Calculated properties

Formula & Space group & Functional & ΔE$_f$ [eV/atom] & experimental value \\
\hline
hexagonal Mn$_5$Si$_3$ & #193 & DFT (PBEsol) & -0.4 & formation enthalpy = -200.83 kJ/mol (298 K) \\
IrSn2 & Fm-3m & DFT (r2SCAN) & -0.3 & - \\
HfAu$_2$ & #139 & rVV10 & -0.5 & - \\
CsLaP$_4$O$_{12}$ & #4 & LAK & -2.7 & - \\
OsO$_4$ (osmium tetroxide) & #15 & DFT (PBE) & -1.0 & formation enthalpy = -94.2 kcal/mol (yellow, 298 K) \\
GaCl$_3$ (gallium trichloride) & #12 & vdW-DF-cx & -1.2 & formation enthalpy = -525 kJ/mol (298 K, thermochemical tables) \\
LaSbS2Br2 & P21/c & vdW-DF3-opt2 & -1.4 & - \\
HoRh & #221 & revPBE+D3 & -0.9 & formation enthalpy = -174 kJ/mol, or -0.904 eV/atom (298 K, high temperature calorimetry) \\